Computed values

| Compound | Space group | System | Theory | Remark | Result | lab value |
|---|---|---|---|---|---|---|
| W | - | - | DFT (PBEsol) | - | elastic stiffness constant C44 152.1 GPa; Voigt-Reuss-Hill Poisson ratio ν_VRH 0.293; polycrystalline longitudinal sound velocity 5.255 km/s; polycrystalline shear wave velocity 2.844 km/s; θD^el 377.3 K | C44 = 151.4 GPa (single crystal), Poisson's ratio = 0.28 (bulk), longitudinal speed of sound = 5320 m/s (293 K), transverse speed of sound = 2.89 km/s (polycrystal, 295 K), Debye temperature = 400 K (compiled low-temperature limit) |
| Lu₂GaAlO₆ | No. 146 | - | SevenNet-0+D3(BJ) (machine-learned potential) | - | elastic stiffness constant C44 79.69 GPa; Voigt-Reuss-Hill Poisson ratio ν_VRH 0.312; polycrystalline longitudinal sound velocity 6.083 km/s; polycrystalline shear wave velocity 3.179 km/s; θD^el 472.2 K | - |
| Fe2Cu2InAl | P-6m2 | - | PET-OMat-S (machine-learned potential) | - | elastic stiffness constant C44 31.05 GPa | - |
| ScInN₂ | No. 123 | under an applied pressure of 6 GPa | SevenNet-0 (machine-learned potential) | - | elastic stiffness constant C44 89.69 GPa | - |
| FeCo2Ni | P-6m2 | - | PET-OMat-S (machine-learned potential) | - | elastic stiffness constant C44 69.47 GPa; Voigt-Reuss-Hill Poisson ratio ν_VRH 0.273; polycrystalline longitudinal sound velocity 5.353 km/s; polycrystalline shear wave velocity 2.991 km/s; θD^el 448.8 K | - |
| ScAlSe3 | P63/mmc | - | SevenNet-l3i5 (machine-learned potential) | - | elastic stiffness constant C44 35.31 GPa | - |
| ilmenite-type MgGeO3 | R-3 | - | rigid-ion Morse (force field) | - | elastic stiffness constant C44 63.87 GPa; Voigt-Reuss-Hill Poisson ratio ν_VRH 0.291; polycrystalline longitudinal sound velocity 7.992 km/s; polycrystalline shear wave velocity 4.340 km/s; θD^el 670.8 K | longitudinal speed of sound = 7.97 km/s (ilmenite structure, polycrystal), transverse speed of sound = 4.21 km/s (ilmenite structure, polycrystal) |
| CaMgFe₄O₈ | No. 160 | - | PET-OMat-S (machine-learned potential) | - | elastic stiffness constant C44 63.14 GPa; Voigt-Reuss-Hill Poisson ratio ν_VRH 0.293; polycrystalline longitudinal sound velocity 7.460 km/s; polycrystalline shear wave velocity 4.036 km/s; θD^el 589.1 K | - |
| Mg₂TiGeO₆ | No. 146 | - | MACE-MPA-0 (machine-learned potential) | - | elastic stiffness constant C44 69.94 GPa; Voigt-Reuss-Hill Poisson ratio ν_VRH 0.278; polycrystalline longitudinal sound velocity 7.932 km/s; polycrystalline shear wave velocity 4.401 km/s; θD^el 669.5 K | - |
| Ga₆AlSb₃As₄ | No. 160 | - | PET-OMat-S (machine-learned potential) | - | elastic stiffness constant C44 29.08 GPa; Voigt-Reuss-Hill Poisson ratio ν_VRH 0.243; empirically estimated Vickers hardness 4.869 GPa; polycrystalline longitudinal sound velocity 4.361 km/s; polycrystalline shear wave velocity 2.541 km/s; θD^el 281.9 K | - |
| TiHfSi | P63/mmc | - | DFT (PBEsol) | - | elastic stiffness constant C44 87.92 GPa; Voigt-Reuss-Hill Poisson ratio ν_VRH 0.259; polycrystalline longitudinal sound velocity 5.499 km/s; polycrystalline shear wave velocity 3.138 km/s; θD^el 410.4 K | - |
| Cs2FeCl4 | I4/mmm | - | SevenNet-l3i5 (machine-learned potential) | - | elastic stiffness constant C44 0.95 GPa; Voigt-Reuss-Hill Poisson ratio ν_VRH 0.373 | - |
| TiTaW₂Mo₄ | No. 166 | - | SevenNet-0 (machine-learned potential) | - | elastic stiffness constant C44 46.69 GPa | - |
| FeCoCdPb | No. 99 | - | SevenNet-l3i5 (machine-learned potential) | - | elastic stiffness constant C44 19.13 GPa; Voigt-Reuss-Hill Poisson ratio ν_VRH 0.409 | - |
| Ba2Li2CS | P-6m2 | - | PET-MAD-S 1.6 (machine-learned potential) | - | elastic stiffness constant C44 24.59 GPa; Voigt-Reuss-Hill Poisson ratio ν_VRH 0.265; polycrystalline longitudinal sound velocity 4.052 km/s; polycrystalline shear wave velocity 2.293 km/s; θD^el 271.6 K | - |
| Mn₆ZnGeC₂ | No. 123 | - | PET-OMat-S (machine-learned potential) | - | elastic stiffness constant C44 54.60 GPa | - |
| Cu | - | - | r²SCAN+rVV10 | - | elastic stiffness constant C44 97.10 GPa; Voigt-Reuss-Hill Poisson ratio ν_VRH 0.342; polycrystalline longitudinal sound velocity 5.199 km/s; polycrystalline shear wave velocity 2.546 km/s; θD^el 379.6 K | C44 = 75.4 GPa (fcc), Poisson's ratio = 0.343 (rolled), longitudinal speed of sound = 4.76 km/s (293 K, ultrasonic), transverse speed of sound = 2300 m/s (fcc), Debye temperature = 310 K (fcc, approximate, temperature dependent) |
| FePt₂Ni | No. 123 | - | EAM (force field) | not the ground state | elastic stiffness constant C44 87.46 GPa; Voigt-Reuss-Hill Poisson ratio ν_VRH 0.381; polycrystalline longitudinal sound velocity 4.158 km/s; polycrystalline shear wave velocity 1.824 km/s; θD^el 262.6 K | - |
| KLiZrN2 | P-4m2 | - | PET-OMat-S (machine-learned potential) | - | elastic stiffness constant C44 7.11 GPa; Voigt-Reuss-Hill Poisson ratio ν_VRH 0.314 | - |
| CaMnNiP₂ | No. 119 | - | SevenNet-0 (machine-learned potential) | doubtful: it relaxed to a cell whose proportions differ from the given one's by over 8% | elastic stiffness constant C44 62.69 GPa | - |
| CsCl-type LaHg | Pm-3m | - | PBE+D3 | - | elastic stiffness constant C44 27.93 GPa; Voigt-Reuss-Hill Poisson ratio ν_VRH 0.344; polycrystalline longitudinal sound velocity 2.934 km/s; polycrystalline shear wave velocity 1.429 km/s; θD^el 155.5 K | - |
| PbSrHf₂O₆ | No. 123 | under an applied pressure of 3 GPa | DFT (PBE) | - | elastic stiffness constant C44 77.64 GPa | - |
| MgZnSe₂ | No. 166 | - | DFT-LDA | doubtful: the cell is unstable against strain in DFT | elastic stiffness constant C44 47.50 GPa | - |
| Ge₉Si | No. 119 | - | GFN1-xTB (tight binding) | - | elastic stiffness constant C44 40.55 GPa | - |